First-principles data

DFT (PBEsol) gives Ti3AlC2 [P63/mmc] (-1% biaxial strain in the (0001) plane) a strain perpendicular to the (0001) plane of 0.481 %.
PET-MAD-S 1.6 (machine-learned potential) predicts that W10GeSi5 [Fmm2] (remark: without LO-TO splitting) has a highest optical phonon frequency at Γ of 464 cm-1.
In the lab, unstrained GaN (hexagonal, P63mc) shows a static permittivity of 9 (298 K). DFT (PBEsol) predicts that hexagonal gallium mononitride (-1% biaxial strain in the (0001) plane) has a static dielectric constant of 10.2.
DFT (PBE) gives Ni₅CuSe₆ [R3̄] a volume per atom of 15.8 Å^3/atom.
DFT (PBE) gives La2FeCoSi2 [P-4m2] (-1% biaxial strain in the (100) plane) a computed band gap of 0.00 eV.
DFT (PBEsol) predicts that Ba3SrTa2O9 [P-3m1] (-0.8% biaxial strain in the (11-20) plane) has a strain perpendicular to the (112̄0) plane of 0.587 %.
PET-OMat-S (machine-learned potential) predicts that Sr2TiRuO6 [P4/mmm] (+3.6% biaxial strain in the (100) plane) has an elastic strain energy of 27.94 meV/atom and a half-trace of the in-plane stress tensor (compression negative) of 9.419 GPa.
SevenNet-0 (machine-learned potential) predicts that Li₃Co₂ZnO₆ [C2/m] has an incompressibility of 90 GPa.
GW (G0W0 from PBE) gives BaPbTi2O6 [Pmm2] a computed minimum direct band gap of 3.857 eV.
revTPSS predicts that NbWMo₂ [P2/m] has an average DOS within approximately ±0.2 eV of the Fermi level of 0.456 states/eV per atom and a mean carrier speed at the Fermi energy of 7.373 10⁵ m/s.
Experiment gives CuI (F-43m) a formation enthalpy of -67.8 kJ/mol (298.15 K). PBE+D3(BJ) gives wurtzite copper monoiodide an E_form of -0.28 eV per atom.
DFT (PBE) gives Hf₂Ni₂Sn [P4/mbm] (+2.25% uniaxial strain along [100], other dimensions held) a computed band gap of 0.00 eV.
DFT (PBEsol) predicts that In₇AlP₃Sb₅ [P3m1] has a volume per atom of 30.3 Å^3/atom.
In the lab, unstrained TbAs (Fm-3m) shows an ordered moment of 7.7 μB (powder, for Tb, neutron diffraction). r2SCAN meta-GGA gives terbium monoarsenide [Fm3̄m] (+1% uniaxial strain along [110]) an average DOS within approximately ±0.2 eV of the Fermi level of 0.058 states/eV per atom, a spin polarization near the Fermi level of 66.75 %, a maximum site-projected spin moment of 5.828 Bohr magnetons, an elastic strain energy of 0.354 meV/atom and a uniaxial stress σ (positive in tension) of 0.779 GPa.
DFT (PBEsol) gives NaCl-type thallium monobromide (+2.4% uniaxial strain along [001]) an elastic strain energy of 2.532 meV/atom and a uniaxial stress σ (positive in tension) of 0.935 GPa.
r2SCAN meta-GGA gives GaSc₂Al₃N₆ [Amm2] a volume per atom of 9.6 Å^3/atom.